First-principles data

PBE predicts that beta-Ge3N4 (#176) (ε_[0001] = -1.5%, uniaxial) has an atomic volume of 12.9 Å³/atom. SCAN gives rhombohedral SnSi3CGe3 (#160) a calculated VBM–CBM gap of 0.00 eV. r2SCAN predicts that LiNbO3-type NiTiO3 (-2% (0001) biaxial strain) has a net magnetization of 0.00 μ_B/atom. Experiment gives unstrained NiTiO3 (R-3) a saturation moment per atom of 0.446 μB (in a saturating field, 1.5 K, pulsed-field magnetisation). LDA predicts that NbAs2 (I4/mmm) (on the lattice of WAs2) has a DOS within ~0.2 eV of EF of 0.765 states/eV per atom and a ⟨vF⟩ of 4.596 10⁵ m/s.